Simulation summary

Calculations on AgCuAl4 (space group P4/mmm) with r2SCAN yield a near-Fermi-level density of states (DOS, window half-width ≈ 0.4 eV) of 0.252 states/eV per atom and a maximum phonon frequency at Γ (simulation cell) of 324.5 1/cm.
With PET-OMAD-S (machine-learned potential), we obtain for Mg2K2SbP (space group P4mm) (1 + 1 superlattice) a shear modulus (VRH average) of 16.89 GPa, an E_VRH of 41.35 GPa, a maximum phonon frequency at Γ (simulation cell) of 297.3 1/cm, a Hill-averaged Poisson ratio of 0.224, a speed of sound (longitudinal, polycrystalline) of 4.130 km/s and a transverse elastic wave velocity in the polycrystal of 2.462 km/s.
Experiment gives unstrained HgSe (F-43m) a highest zone-centre phonon of 132 cm⁻¹ (far-infrared reflectivity). With BEEF-vdW, we obtain for tiemannite (mercury selenide) (-1% biaxial strain in the (110) plane) (remark: without LO-TO splitting) a top zone-centre optical mode of 109 1/cm.
With PET-OMat-S (machine-learned potential), we obtain for IrNiRu2Sr2As4 (space group C222) (-1.2% biaxial strain in the (010) plane) an average volume per atom of 19.9 Å^3/atom.